Computed values

orthorhombic FeSe (Cmme), under biaxial strain of -1.5% in the (001) plane by HSE06 => magnetic moment 0.00 μ_B/atom
Mn2Ag4GaPb (R-3m) by SCAN => magnetic moment 1.10 μ_B/atom
titanium vanadium molybdenum sulfide (Ti2VMoS8) (P3m1) by PBE => magnetic moment 0.07 μ_B/atom
Co-Cu-Al compound CoCuAl2 (P4/mmm), fixed RhCuAl2 cell by PBE => magnetic moment 0.14 μ_B/atom
Be-Fe compound Be12Fe (I4/mmm), fixed Be12Ti cell by LAK => magnetic moment 0.15 μ_B/atom
iron chloride (FeCl2) (R-3m), +1.5% equibiaxial strain in (0001), other strain components zero by rev-vdW-DF2 => magnetic moment 1.33 μ_B/atom [observed: unstrained FeCl2 (R-3m): saturation moment per atom = 1.467 μB (single crystal, in a saturating field, 4.2 K, saturation magnetisation above the metamagnetic transition)]
FeCoNi2 (Pmm2), +1% uniaxial strain along [001], other dimensions held by r2SCAN => magnetic moment 1.52 μ_B/atom
CoZnSiO4 (Imma), -2% biaxial strain in the (100) plane by PBEsol => magnetic moment 0.00 μ_B/atom